Simulation summary

TaVSe₅ (tantalum vanadium selenide) (Pm, no. 6), +1% biaxial strain in the (001) plane; HSE03; calculated energy gap 0.61 eV
Ga2NAs (P3m1); GGA-PBEsol; density ρ 5.702 g cm⁻³; average nearest-neighbor distance ⟨dNN⟩ 2.091 Å; lattice parameter a 3.571 Å; lattice parameter c 6.024 Å; As-site bond length averaged over the 4 nearest neighbours 2.370 Å
W₃MoSi₈ (tungsten molybdenum silicide) (P2/m, no. 10); DFT-LDA; DOS within ~0.4 eV of EF 0.126 states/eV per atom
MgSnSe₂ (magnesium tin selenide) (P4mm, no. 99); HSE06@PBE; calculated energy gap 0.86 eV
O₄SiSn (P6₃, no. 173); GGA-PBEsol; density ρ 3.034 g cm⁻³; average nearest-neighbor distance ⟨dNN⟩ 1.674 Å; lattice parameter a 5.324 Å; lattice parameter c 9.402 Å; Sn-site bond length averaged over the 4 nearest neighbours 1.930 Å
tetragonal O₃PbTi (P4mm, no. 99), -0.75% biaxial strain in the (100) plane; GW (G₀W₀@PBE); calculated energy gap 3.44 eV
delta-GaSe (P6₃mc, no. 186); PBE+D3(BJ); calculated energy gap 0.82 eV; vs lab value: GaSe (P63mc): band gap = 3.5 eV (film, 1 layer, 77 K, scanning tunnelling spectroscopy)
C₂SiTi (P6₃mc, no. 186); PET-OMat-S (machine-learned potential); mean atomic volume 11.9 Å3/atom